GaAlAg<sub>2</sub>Te<sub>4</sub> [No. 82] | DFT (r2SCAN) | lattice parameter a 6.369 Å | cell length c 12.10 Å
TiCr<sub>2</sub>O<sub>4</sub> [No. 15] | hybrid DFT (HSE06) | lattice parameter a 8.021 Å | lattice constant b 8.051 Å | cell length c 11.16 Å
MoO3 [Pnna] | DFT (r2SCAN) | lattice parameter a 5.623 Å | lattice constant b 7.154 Å | cell length c 5.454 Å
Li<sub>2</sub>H<sub>4</sub>O<sub>2</sub>BrI [No. 25] | DFT (PBEsol) | lattice parameter a 4.188 Å | lattice constant b 6.174 Å | cell length c 5.292 Å
Bi<sub>2</sub>Sr<sub>3</sub>Se<sub>6</sub> [No. 166] | r2SCAN+D3(BJ) | lattice parameter a 4.294 Å | cell length c 61.45 Å
MnV2WO8 [Cmmm] | DFT (r2SCAN) | lattice parameter a 6.428 Å | lattice constant b 6.440 Å | cell length c 6.072 Å | crystallographic density D<sub>x</sub> 6.192 g cm⁻³ | average nearest-neighbor distance ⟨d<sub>NN</sub>⟩ 1.920 Å | average distance between V and its 6 nearest neighbours 1.950 Å
Ni<sub>3</sub>Pt<sub>3</sub>Mo [No. 176] | DFT (r2SCAN) | lattice parameter a 7.057 Å | cell length c 4.316 Å
tetragonal CuSrO<sub>2</sub> | DFT (PBEsol) | lattice parameter a 3.885 Å | cell length c 3.423 Å [lab value: a = 3.926, c = 3.432 Å (powder)]
CrAgO<sub>3</sub>F [No. 12] | HSE06+D3 | lattice parameter a 9.237 Å | lattice constant b 8.153 Å | cell length c 4.949 Å | crystallographic density D<sub>x</sub> 4.052 g cm⁻³ | average nearest-neighbor distance ⟨d<sub>NN</sub>⟩ 1.728 Å | interaxial angle β in the conventional cell 93.86 °
ZrBrCl, two-dimensional (2D) nanosheet | hybrid DFT (HSE06) | lattice parameter a 3.462 Å | height difference Δz between the highest and lowest atoms 3.517 Å
Na4GaI5 [C2/m] | hybrid DFT (HSE06) | lattice parameter a 15.33 Å | lattice constant b 4.612 Å | cell length c 11.32 Å | crystallographic density D<sub>x</sub> 3.796 g cm⁻³ | average nearest-neighbor distance ⟨d<sub>NN</sub>⟩ 3.252 Å | interaxial angle β in the conventional cell 119.5 °
Ga<sub>9</sub>Zn<sub>3</sub>Sr [No. 2] | DFT (r2SCAN) | lattice parameter a 5.102 Å | lattice constant b 6.693 Å | cell length c 8.024 Å
ZrTi2Sn2Se10, Pb substituting for Sn in a sheet, 1 in 6 | DFT (r2SCAN) | lattice parameter a 3.736 Å | lattice constant b 32.61 Å | height difference Δz between the highest and lowest atoms 3.365 Å | ⟨d⟩ from the doped site to its 6 NNs 2.802 Å | relative change in area per atom 0.543 %
InScN<sub>2</sub> [No. 26] | DFT (PBEsol) | lattice parameter a 3.540 Å | lattice constant b 6.101 Å | cell length c 5.475 Å | crystallographic density D<sub>x</sub> 5.275 g cm⁻³ | average nearest-neighbor distance ⟨d<sub>NN</sub>⟩ 2.107 Å | average distance between In and its 4 nearest neighbours 2.164 Å
Nb<sub>7</sub>C<sub>3</sub>N<sub>4</sub> [No. 187] | DFT (r2SCAN) | lattice parameter a 2.996 Å | cell length c 20.04 Å
Al5AsSb4 [Imm2] | hybrid DFT (HSE06) | lattice parameter a 4.295 Å | lattice constant b 21.48 Å | cell length c 6.061 Å | crystallographic density D<sub>x</sub> 4.139 g cm⁻³ | average nearest-neighbor distance ⟨d<sub>NN</sub>⟩ 2.590 Å | shortest interatomic distance 2.481 Å